{"compound": "In2B2As3Sb", "space_group": "Fmm2, no. 42", "system": "under an applied pressure of 0.5 GPa", "method": "DFT-LDA", "density of states within about 0.2 eV of the Fermi level [states/eV per atom]": 0.056}
{"compound": "PtRh3Al4", "space_group": "Im-3m", "method": "DFT-LDA", "formation energy [eV per atom]": -1.1}
{"compound": "Ga2Co2Se5", "space_group": "P-3m1, no. 164", "system": "under an applied pressure of 4.5 GPa", "method": "optB88-vdW", "remark": "doubtful", "density of states within about 0.2 eV of the Fermi level [states/eV per atom]": 0.340}
{"compound": "CeCoSb2", "space_group": "P4/nmm", "system": "-0.8% biaxial strain in the (110) plane", "method": "PET-OMat-S (machine-learned potential)", "energy relative to the unstrained cell [meV/atom]": 1.515, "mean in-plane stress, positive in tension [GPa]": -1.323}
{"compound": "K2O", "space_group": "P42/mnm", "method": "DFT-LDA", "formation energy [eV per atom]": -1.4, "lab value": "K2O (cubic, Fm-3m): formation enthalpy = -363.2 kJ/mol (298.15 K)"}
{"compound": "NiLa2O4", "space_group": "I4/mmm, no. 139", "system": "under uniaxial strain of +3% in the [001] direction", "method": "LDA+U", "remark": "not the ground state", "largest spin moment on one atom [μB]": 1.776, "lab value": "unstrained NiLa2O4 (P42/ncm): ordered moment = 1.7 μB (for Ni, roughly)"}
{"compound": "Pb6Pd2Ni2Ca", "space_group": "Amm2, no. 38", "method": "HISS", "calculated band gap [eV]": 0.0}
{"compound": "RhFe7V4Si4", "space_group": "P-43m, no. 215", "method": "DFT (PBEsol)", "density of states within about 0.4 eV of the Fermi level [states/eV per atom]": 0.963, "spin polarisation near the Fermi level [%]": 51.24, "largest spin moment on one atom [μB]": 0.798}
{"compound": "In3Se3S", "space_group": "R-3m", "method": "r2SCAN meta-GGA", "elastic constant C33 [GPa]": 89.28, "elastic constant C44 [GPa]": 8.64, "Poisson's ratio (Hill average)": 0.405, "longitudinal speed of sound in a polycrystal [km/s]": 3.584, "transverse speed of sound in a polycrystal [km/s]": 1.432, "elastic Debye temperature [K]": 161.5}
{"compound": "Al3Ru4Nb", "space_group": "Cmmm, no. 65", "method": "r2SCAN meta-GGA", "density of states within about 0.4 eV of the Fermi level [states/eV per atom]": 0.452, "energy relative to the P4/mmm order [meV/atom]": 10.44}
{"compound": "Ba2UPbO6", "space_group": "Fm-3m", "method": "r2SCAN meta-GGA", "volume [Å³ per atom]": 18}
{"compound": "BF2", "space_group": "P21/c", "system": "at 1 GPa", "method": "HSE06+D3", "calculated band gap [eV]": 6.8}
{"compound": "Co2La2Mg", "space_group": "Cmmm, no. 65", "system": "under uniaxial strain of +1.2% in the [001] direction", "method": "PBEsol+DMFT", "largest lasting moment of a d shell in the paramagnet [μB]": 0.388, "largest instantaneous moment of a d shell [μB]": 1.482, "mass enhancement of the quasiparticles": 1.444}
{"compound": "NbTe4", "space_group": "P4/mcc, no. 124", "system": "under uniaxial strain of +2.25% in the [001] direction", "method": "TM", "volume [Å³ per atom]": 29, "lab value": "unstrained NbTe4 (P4/mcc): volume = 28.88 Å³/atom (diffraction)"}
{"compound": "NaBrF2", "space_group": "R-3m, no. 166", "system": "under an applied pressure of 5 GPa", "method": "DFT-LDA", "mean electron effective mass [electron masses]": 0.71}
{"compound": "Pd8CoFe2", "space_group": "C2/m, no. 12", "method": "SevenNet-l3i5 (machine-learned potential)", "volume [Å³ per atom]": 14}
{"compound": "CdSr3Sb2O9", "space_group": "P-3m1, no. 164", "method": "r2SCAN meta-GGA", "mean electron effective mass [electron masses]": 0.23}
{"compound": "ZnRbK3P2", "space_group": "R3m, no. 160", "method": "r2SCAN meta-GGA", "density [g/cm³]": 2.217, "mean distance to the nearest neighbour [Å]": 2.865, "lattice constant a [Å]": 5.674, "lattice constant c [Å]": 26.60, "mean distance from the Zn site to its 2 nearest neighbours [Å]": 2.194}
{"compound": "MgZn4S3Se2", "space_group": "R3m", "method": "DFT (PBEsol)", "formation energy [eV per atom]": -0.9}
{"compound": "IrCo3Ag4Te8", "space_group": "R-3m, no. 166", "method": "r2SCAN-L", "density of states within about 0.4 eV of the Fermi level [states/eV per atom]": 0.310}
{"compound": "CrCdF6", "space_group": "R-3, no. 148", "system": "constrained to the CdMoF6 lattice", "method": "DFT (PBEsol)", "mean distance to the nearest neighbour [Å]": 1.881, "mean distance from the Cr site to its 6 nearest neighbours [Å]": 1.830}
{"compound": "InAu3", "space_group": "Pmmn, no. 59", "system": "(001) in-plane biaxial strain of +2.25%", "method": "MACE-MPA-0 (machine-learned potential)", "volume [Å³ per atom]": 19, "lab value": "unstrained InAu3 (Pmmn): volume = 17.98 Å³/atom (diffraction)"}
{"compound": "GaCoRuTa", "space_group": "P-43m, no. 215", "method": "HSE03", "calculated band gap [eV]": 0.0}
{"compound": "Ba6NiAu", "space_group": "P-31c", "method": "PET-OMat-S (machine-learned potential)", "formation energy [eV per atom]": -0.2}